PBEsol+SOC run on TiTa₂Nb₂N₅ (space group I4/mmm) (remark: doubtful) finished: density of states within about 0.2 eV of the Fermi level = 0.465 states/eV per atom
MEAM (force field) run on rock-salt NbC (space group Fm3̄m), 4.5 GPa (remark: without LO-TO splitting) finished: highest zone-center phonon = 533 cm⁻¹; vs measured: NbC (Fm-3m) at ambient pressure: zone-centre TO phonon = 567 cm⁻¹ (zone-centre optical mode, TO and LO not distinguished)
GGA-PBEsol run on KCl finished: volume = 30.5 Å³ per atom; vs measured: volume = 31.15 Å³/atom (diffraction)
HSE06@PBE run on CaCH2O3Cl (space group C2/m), -2% biaxial strain in the (001) plane finished: computed smallest direct gap = 5.191 eV
GGA-PBE run on CoPt₂Si₆ (space group I4/mmm), sheared by +4.5% between the [100] and [001] axes finished: density of states within about 0.2 eV of the Fermi level = 0.176 states/eV per atom, energy relative to the unstrained cell = 4.832 meV/atom, shear stress = 2.266 GPa
DFT-LDA run on Ta4MoS10, sheet, +1.6% biaxial strain in its plane finished: density of states within about 0.2 eV of the Fermi level = 0.524 states/eV per atom
GGA-PBE run on Li₆CaCl₈ (space group Fm3̄m) finished: computed smallest direct gap = 6.231 eV
r²SCAN run on Tl5HgVO6 (space group P-31c) finished: largest spin moment on one atom = 0.000 μB
GGA-PBE run on YSc2In2N5 (space group R-3m), +1% biaxial strain in the (11-20) plane, other dimensions held finished: computed smallest direct gap = 1.761 eV
GGA-PBE run on Sr₂CrZn₄Ge (space group Cmcm) finished: lattice constant a = 4.580 Å, lattice constant b = 16.65 Å, lattice constant c = 9.309 Å
GGA-PBE run on PbSnSTe (space group Pmmn), +2.4% strain applied along the [001] axis (remark: doubtful) finished: longest distance from S to its first shell of neighbours = 3.125 Å
DFT-LDA run on Ti₄S₄Te₃Se, two-dimensional crystal, ε_biax = +2.4% in plane finished: work function = 5.05 eV